We ran DFT-PBEsol on α-cristobalite SiO2 [P41212] (+1.2% biaxial strain in the (001) plane) and found that its a is 5.107 Å, its length of lattice vector c is 7.072 Å, its crystallographic density D$_{x}$ is 2.163 g/cm3, its avg. NN distance r$_{NN}$ is 1.619 Å, its distance from silicon to the closest atom in its first coordination shell is 1.619 Å and its longest Si bond length in the first coordination shell is 1.620 Å. As measured, unstrained SiO2 (cristobalite, P41212) has a density of 2.26 g/cm³ (X-ray density, phase in fly ash sintered at 1200 C, X-ray diffraction). As measured, unstrained SiO2 (α-cristobalite, P41212) has a = 4.973, c = 6.926 Å.
When CsP$_{2}$V$_{2}$ [I4/mmm, tetragonal] is calculated with DFT (LDA), the theoretical bandgap energy is 0.00 eV.
We ran rSCAN on B31 nickel monosilicide (-1.2% biaxial strain in the (001) plane) and found that its near-Fermi-level density of states (DOS, window half-width ≈ 0.2 eV) is 0.262 states/eV per atom.
When Ge$_{2}$SeSn$_{2}$Te$_{3}$ [Pm, monoclinic] (+1% biaxial strain in the (001) plane, other dimensions held) is calculated with r2SCAN+rVV10 (remark: doubtful: two programs disagree under rev-vdW-DF2), the theoretical bandgap energy is 0.63 eV.
When HfMoP$_{2}$ [P$\bar{3}$m1, trigonal] is calculated with MACE-MPA-0 (machine-learned potential), the VRH shear modulus G is 108.9 GPa, the Young's modulus E in the Hill approximation is 275.4 GPa, the stiffness matrix element C11 is 270.2 GPa, the stiffness matrix element C12 is 115.8 GPa, the stiffness matrix element C13 is 164.7 GPa and the stiffness matrix element C33 is 365.3 GPa.
When O$_{6}$PbSrTi$_{2}$ [I$\bar{4}$2m, tetragonal] (at 4 GPa) is calculated with DFT-PBEsol, the a is 5.478 Å, the length of lattice vector c is 7.804 Å, the crystallographic density D$_{x}$ is 6.900 g/cm3, the avg. NN distance r$_{NN}$ is 2.081 Å, the distance from oxygen to the closest atom in its first coordination shell is 1.947 Å and the longest O bond length in the first coordination shell is 1.951 Å.
When Pt3TeSe5 [P3m1] (+1.6% biaxial strain in the (0001) plane) is calculated with r2SCAN+D3(BJ), the out-of-plane strain ε$_{⊥}$ for the (0001) orientation is -3.325 %.
When TiSiC2 [P3m1] is calculated with PET-OMat-S (machine-learned potential), the stiffness matrix element C44 is 48.35 GPa, the Poisson's ratio (Voigt–Reuss–Hill average) is 0.302, the longitudinal acoustic velocity (polycrystalline average) is 8.970 km s⁻¹, the v$_{t}$ (polycrystal) is 4.780 km s⁻¹ and the Debye temperature from elastic constants is 697.2 K.
We ran DFT-PBEsol on LiI [Fm-3m] (-3% biaxial strain in the (001) plane) and found that its static k value is 14.8. In experiments on unstrained LiI (Fm-3m), the static permittivity is 16.904 (300 K).
We ran DFT-r2SCAN on Ba$_{2}$O$_{6}$SnTi [P4/mmm, tetragonal] (+1.6% biaxial strain in the (001) plane) and found that its energy relative to the unstrained structure is 6.848 meV atom⁻¹ and its avg. in-plane stress (+ = tension) is 4.953 GPa.
We ran PBE+D3(BJ) on I$_{5}$Zr [Cmcm, orthorhombic] and found that its mean atomic volume is 36.7 Å³/atom.
We ran rSCAN on Al8P7As [Cm] (on the lattice of Ga8P7As) and found that its theoretical bandgap energy is 0.66 eV.
We ran optB88-vdW on Ge$_{3}$O$_{8}$Sn [P2, monoclinic] (-1% uniaxial strain along [001]) and found that its energy relative to the unstrained structure is 0.866 meV atom⁻¹ and its uniaxial tensile stress (negative in compression) is -2.772 GPa.
When SnSi4Ge5 [R3m] is calculated with DFT-PBE, the enthalpy of formation is 0.07 eV atom⁻¹.
We ran DFT-PBEsol on In3GaTe4 [I-42m] and found that its wavenumber of the lowest-lying optical phonon at the Brillouin zone centre (negative if imaginary) is -29.87 1/cm.
We ran DFT-PBEsol on O$_{4}$TiV [I$\bar{4}$m2, tetragonal] (started as F222) and found that its theoretical bandgap energy is 0.00 eV.
When AlAs$_{2}$In$_{2}$Sb [P3m1, trigonal] (+1.6% biaxial strain in the (0001) plane) is calculated with DFT-PBEsol, the a is 4.380 Å, the length of lattice vector c is 10.49 Å, the crystallographic density D$_{x}$ is 5.034 g/cm3, the avg. NN distance r$_{NN}$ is 2.597 Å, the distance from arsenic to the closest atom in its first coordination shell is 2.456 Å and the longest As bond length in the first coordination shell is 2.664 Å.
When AlBrPRb [Cc, monoclinic] (+1% biaxial strain in the (100) plane) is calculated with DFT-HSE06, the theoretical minimum vertical band gap is 2.867 eV.
We ran DFT-PBE on Cs$_{4}$I$_{3}$PSn [P$\bar{6}$m2, hexagonal] (+0.5% uniaxial strain along [0001]) and found that its mean ε$_{trans}$ is -0.163 %.
When TaNbO5 [Pmn21] is calculated with MS2, the theoretical bandgap energy is 2.36 eV.
When GeSn [F$\bar{4}$3m, cubic] is calculated with PET-OMAD-S (machine-learned potential), the bulk elastic modulus is 49 GPa.
We ran DFT-PBEsol on 15R-ZnS [R3m] and found that its mean atomic volume is 19.2 Å³/atom. Measurements on it find a volume of 19.85 Å³/atom (15-layer polytype, diffraction).
When CdHgS$_{2}$ [P$\bar{4}$m2, tetragonal] is calculated with DFT (LDA), the bulk elastic modulus is 65 GPa.
When W6CdSnSe6 [P-6] is calculated with GFN1-xTB (tight binding), the theoretical bandgap energy is 0.00 eV.